- NaBiHf₂O₆ [R3], on the lattice of NaBiTi2O6: HSE06 calculated smallest valence-to-conduction band gap at the same k-point 3.833 eV
- wurtzite HgTe, -1.5% biaxial strain in the (11-20) plane: LDA calculated VBM–CBM gap 0.00 eV [experiment: unstrained HgTe (F-43m): band gap = 0 eV (a semimetal, at an unstated temperature)]
- WMoSe4, sheet, +1.5% uniaxial strain in its plane, at right angles to a shortest lattice vector: Stillinger-Weber (force field) lowest optical phonon frequency at Γ (imaginary shown as negative) 120.8 1/cm
- LiInSeTe [P3m1]: PBEsol average volume per atom 24.2 Å³ per atom
- HfWO5 [Pm]: mBJ (remark: doubtful: the cell's symmetry or starting geometry may have kept it from a lower structure) calculated VBM–CBM gap 2.26 eV
- ordered Sn₀.₂₅Ge₀.₇₅S₀.₅Se₀.₅ [Pm], +2.4% uniaxial strain along [010]: PBE calculated smallest valence-to-conduction band gap at the same k-point 0.900 eV
- Co₂CuAl₅ [Pm]: rSCAN near-Fermi-level density of states (DOS, window half-width ≈ 0.2 eV) 0.330 states/eV per atom
- inverse perovskite Rb₃AuO: SCAN K_0 19 GPa
- WGeSi [I4mm], +1.5% biaxial strain in the (001) plane, other dimensions held: LAK calculated VBM–CBM gap 0.00 eV
- KCaCO₃F [P6̄m2], +2% biaxial strain in the (0001) plane: vdW-DF-cx (remark: doubtful) directionally averaged hole effective mass (harmonic mean) 1.553 m_e
- LuNi4Cu5Zn2 [P4/mbm]: PBE average volume per atom 13.2 Å³ per atom
- SrZn₂N₂ [P2/m], -1.6% uniaxial strain along [100]: PET-MAD-S 1.6 (machine-learned potential) average volume per atom 14.7 Å³ per atom
- pyrargyrite (Ag3SbS3) [R3c], at 2 GPa: PBEsol directionally averaged hole effective mass (harmonic mean) 0.432 m_e
- CsAlSeTe [Fmmm], +1.5% uniaxial strain along [010]: PBE average volume per atom 36.0 Å³ per atom
- RuCo₂NiSi₈ [Cm], at 8 GPa: r2SCAN average volume per atom 12.7 Å³ per atom
- In2SbAs [P-4m2]: SevenNet-l3i5 (machine-learned potential) average volume per atom 33.0 Å³ per atom